Simulation summary

r²SCAN run on PtAu [R-3m] finished: ab-plane electron-phonon resistivity at 300 K = 4.622 μΩ·cm, phonon-limited electrical resistivity ρc at 300 K = 3.238 μΩ·cm, dimensionless electron–phonon coupling λel-ph = 0.218, electronic mean free path ℓ at 300 K = 26.79 nm; vs experimental value: Au0.5Pt0.5 (alloy): resistivity 43.5 μΩ cm (quenched single-phase solid solution, approximate maximum near 50% Au)
PBEsol+SOC run on TiMo4 [R-3m, rhombohedral] finished: computed band gap Eg = 0.00 eV
r²SCAN+D3(BJ)-ATM run on La2O3 (lanthanum sesquioxide) [Pnma, orthorhombic] finished: mean atomic volume = 15.7 Å³ per atom; vs experimental value: La2O3 (Ia-3): volume 18.62 Å³/atom (diffraction)
r²SCAN run on Ta2CrMn2Fe [C2/m, monoclinic] (remark: doubtful) finished: net magnetization = 0.79 μB per atom
r²SCAN run on In3PAsN [Imm2, orthorhombic] finished: lowest Γ-point phonon frequency excluding acoustic modes (imaginary reported as negative) = 49.88 1/cm
HSE06+D3(BJ) run on Lu2S3 (lutetium sesquisulfide) [Pnma, orthorhombic] (remark: without LO-TO splitting) finished: ω_max(Γ) = 368 1/cm; vs experimental value: Lu2S3 (R-3c): highest zone-centre phonon 312 cm⁻¹ (doped, highest Raman peak)
LDA run on NbCoSi [F-43m] finished: lowest Γ-point phonon frequency excluding acoustic modes (imaginary reported as negative) = 296.9 1/cm
optB88-vdW run on BaMg3S4 [P6_3/mmc, hexagonal] (remark: doubtful) finished: CBM effective mass = 0.34 m_0
r²SCAN run on Mn4RhAu3 [I4/mmm, tetragonal] (remark: not the ground state; doubtful: it relaxed to a cell whose proportions differ from the given one's by over 8%) finished: net magnetization = 2.27 μB per atom
r²SCANh run on Pb2Sn2ZnTe5 [P3m1, trigonal] finished: computed minimum direct band gap = 1.179 eV
revPBE0+SOC run on Cd4Zn3Te7 [R3m, rhombohedral] finished: computed minimum direct band gap = 2.056 eV
PBEsol+D3(BJ) run on InTe (indium(II) telluride) [Fm-3m, cubic] finished: mean atomic volume = 27.9 Å³ per atom; vs experimental value: volume 29.22 Å³/atom (diffraction)
PET-OMAD-S (machine-learned potential) run on defect chalcopyrite zinc selenogallate [I-4, tetragonal] finished: ΔEf = -0.62 eV per atom
HSE06+D3 run on CH2ClF [P21], at 4 GPa finished: distance from carbon to the furthest atom in its first coordination sphere = 1.084 Å, volumetric strain = -23.36 %
PET-MAD-S 1.6 (machine-learned potential) run on ordered Zr2BSn0.5Ge0.5 [P-6m2, hexagonal] finished: C44 = 82.36 GPa, ν (Hill average) = 0.229, longitudinal wave velocity of the polycrystalline aggregate = 5.494 km s⁻¹, speed of sound (shear waves, polycrystal) = 3.256 km s⁻¹, θD from elastic constants = 404.9 K
r²SCAN run on Rb2SeBr4 [I4/mmm, tetragonal], -1% isotropic strain within the (110) plane finished: lowest Γ-point phonon frequency excluding acoustic modes (imaginary reported as negative) = 26.62 1/cm, direction-averaged optical dielectric constant = 3.221, n∞ (orientational average) = 1.795
AM05 run on Ti3Pt2PdCu2Al [Amm2, orthorhombic] (remark: doubtful: it includes the strain energy of another functional's geometry) finished: ΔEf = -0.63 eV per atom
BEEF-vdW run on Ta2NbC3 [P4/nmm, tetragonal] finished: ΔEf = -0.62 eV per atom
PBEsol run on ordered Mg0.75Zn0.25O [P-6m2, hexagonal], uniaxial [11-20] strain of +2% (remark: without LO-TO splitting) finished: ω_max(Γ) = 576 1/cm
r²SCAN run on B5P3AsSb [R3m, rhombohedral], strained +1.8% in shear between [1-100] and [0001] finished: average nearest-neighbor distance ⟨dNN⟩ = 1.997 Å, minimum first-shell coordination distance d_min of P = 1.920 Å, distance from phosphorus to the furthest atom in its first coordination sphere = 2.045 Å
PBEsol run on NbIr5 [Cmmm, orthorhombic] (remark: without LO-TO splitting) finished: ω_max(Γ) = 235 1/cm
GFN1-xTB (tight binding) run on ordered In0.5Ga0.25Al0.25P [Pm, monoclinic], uniaxial [010] strain of -3% finished: lowest Γ-point phonon frequency excluding acoustic modes (imaginary reported as negative) = 41.71 1/cm
LDA run on SiS (silicon(II) sulfide) [Cmc2_1, orthorhombic], +3% biaxial strain parallel to (010), zero out-of-plane strain (remark: doubtful: the cell's symmetry or starting geometry may have kept it from a lower structure; without LO-TO splitting) finished: ω_max(Γ) = 567 1/cm
MACE-MPA-0 (machine-learned potential) run on BaLaAuO4 [I4mm, tetragonal], constrained to the BaLaCuO4 lattice finished: lowest Γ-point phonon frequency excluding acoustic modes (imaginary reported as negative) = -41.67 1/cm